Simulation summary

Crystal; Space group; Case; Theory; Remark; Result; expt.
silver chromium telluride AgCrTe2; R-3m; (11-20)-oriented surface, film thickness 5.9 Å; PBEsol+DMFT; -; calculated E_gap 0.00 eV; -
WFe2Ni; I-4m2; (100) surface, 7.2 Å film; PBEsol; -; surface energy γ 3.32 J m⁻²; -
Hf2ZrTiO8; P-42m; neutral Hf interstitial, 24-atom cell; r2SCAN; -; "calculated largest energy gap near the Fermi level 2.630 eV; calculated HOMO-LUMO gap 0.753 eV"; -
As2 In4 P1 Sb1; P-4m2; neutral P vacancy defect (VP), relative to the pure elements, supercell of 32 atoms; r2SCAN; -; defect formation enthalpy ΔHf 2.78 eV; -
L12 CrPt3; -; Ga replacing Cr (GaCr), 1-in-8 replacement; HSEsol; doubtful: the cells may be in different spin or electronic states, so their differences needn't come from the stated change; "N(E) within ~0.4 eV of EF 0.735 states/eV per atom; spin polarisation of the electronic states near the Fermi level 32.94 %; net magnetic moment of the simulation cell (spin only) 22.15 Bohr magnetons"; -
Ti-W-Al compound Ti2WAl; P4/mmm; neutral Al vacancy defect (VAl), relative to the pure elements, supercell of 32 atoms; r2SCAN+SOC; -; defect formation enthalpy ΔHf 3.17 eV; -
cubic SrTiO3; Pm-3m; Si replacing O (SiO), 1-in-24 replacement; HSE06; -; "calculated HOMO-LUMO gap 0.308 eV; net magnetic moment of the simulation cell (spin only) 2 Bohr magnetons; maximum local spin moment 0.490 Bohr magnetons"; -
MgSc2SnO6; -; (10-10) film, about 9 Å thick (on the ordered crystal's own axes), with In for the outermost Sc; PBEsol; -; "mean nearest-neighbour distance 2.030 Å; geometric thickness (center to center of the outermost atoms) 7.648 Å; minimum distance d_min from a substitution site to any atom in the rest of the slab 1.984 Å"; -
GaB2P3; P3m1; Mg substituting for Ga (site 1 of 2), 1 in 8; PBEsol; -; substitutional energy -0.11 eV; -
lead manganese bromide PbMn2Br6; C2/m; -; HSE06+D3(BJ); -; maximum local spin moment 4.662 Bohr magnetons; -
yttrium silver sulfide YAgS2; C2; (100)-oriented surface, film thickness 10.0 Å; LDA; -; ionisation energy 6.10 eV; -
L10 CoNi; P4/mmm; -; N12; -; "N(E) within ~0.4 eV of EF 1.239 states/eV per atom; spin polarisation of the electronic states near the Fermi level -69.16 %; maximum local spin moment 1.592 Bohr magnetons"; CoNi (Fm-3m): ordered moment 1.8 μB (for Co, neutron diffraction)
Al3 As6 In5 Sb2; P1; neutral Sb interstitial (Sb_i), relative to the pure elements, supercell of 32 atoms; MACE-MPA-0 (machine-learned potential); doubtful: the cell, or its vacuum, may be too small for this result; defect formation enthalpy ΔHf 2.97 eV; -
InGaAsP; P1; -; PBEsol; -; B0 62 GPa; -
ytterbium iron germanide YbFe2Ge2; I4/mmm; (100)-oriented surface, film thickness 3.9 Å; HSE06; -; calculated E_gap 0.00 eV; bulk YbFe2Ge2 (I4/mmm): band gap 0 eV (a metal, no gap)
Ge2 Se1 Te1; Pmc2_1; two-dimensional (2D) nanosheet, 2 monolayers; rev-vdW-DF2; doubtful: the cells may differ in a second way, such as a distortion that only some of them made, so their differences needn't come from the stated change; cleavage energy 0.44 J m⁻²; -